We ran r2SCAN+rVV10 on SiBi4Te7 (P-3m1) (-0.75% biaxial strain in the (0001) plane) and found that its E(ε) − E(0) is 0.865 meV/atom and its mean biaxial stress (tension positive) is -0.554 GPa.

We ran rev-vdW-DF2 on SnGe3Se2Te2 (Pm, #6) (remark: without LO-TO splitting) and found that its highest optical phonon frequency at Γ is 187 cm⁻¹.

We ran DFT-HSE06 on In2AlGaSe4 (P1, #1) and found that its computed min. direct gap is 1.347 eV.

We ran DFT-HSE06 on Ni5GaP (P4/mmm, #123) ((100) plane strained biaxially by -1.6%) and found that its atomic volume is 11.0 Å³/atom.

We ran SCAN on PbGe2Se2Te (P3m1, #156) and found that its atomic volume is 26.4 Å³/atom.

When ScSiO (R-3m, #166) is calculated with mBJ, the average electron effective mass is 1.05 m_e.

We ran r2SCAN+SOC on La6In2AlGe (F222, #22) and found that its near-Fermi-level density of states (DOS, window half-width ≈ 0.2 eV) is 0.701 states/eV per atom.

When Mo2Pd2GeSi (Pmc21) is calculated with DFT-r2SCAN, the bulk modulus B is 216 GPa.

When Lu2ScAlO6 (C2/m, #12) is calculated with rev-vdW-DF2, the computed min. direct gap is 3.873 eV.

We ran PET-OMat-S (machine-learned potential) on PbSn4Te5 (C2/m, #12) and found that its atomic volume is 33.4 Å³/atom.

When Ta6W (C2/m, #12) ((010) plane strained biaxially by +1.5%) is calculated with EAM (force field), the E(ε) − E(0) is 6.292 meV/atom and the mean biaxial stress (tension positive) is 3.819 GPa.

We ran mTASK on brannerite-type zinc metavanadate (C2/m, #12) (uniaxial [001] strain of -2%) and found that its computed bandgap energy is 2.74 eV. As measured, unstrained ZnV2O6 (C2/m) has a band gap of 2.09 eV (powder, diffuse reflectance).

We ran DFT-r2SCAN on TiNi2Si6 (Immm, #71) ((010) plane strained biaxially by -1%) and found that its first-shell Si bond distance (max.) is 2.887 angstrom and its out-of-plane strain normal to (010) is 0.908 %.

We ran PBEsol+SOC on NpSi3 (P4/mmm, #123) ((001) plane strained biaxially by +1.6%) and found that its near-Fermi-level density of states (DOS, window half-width ≈ 0.4 eV) is 1.016 states/eV per atom, its maximum local spin moment is 1.501 Bohr magnetons and its maximum absolute local orbital moment is 1.167 Bohr magnetons.

We ran GLLB-SC on In2GaBNP3 (P1, #1) ((010) plane strained biaxially by -2%) and found that its computed bandgap energy is 0.56 eV.

We ran revTPSS on Sc5Al (P-62m, #189) and found that its computed bandgap energy is 0.00 eV.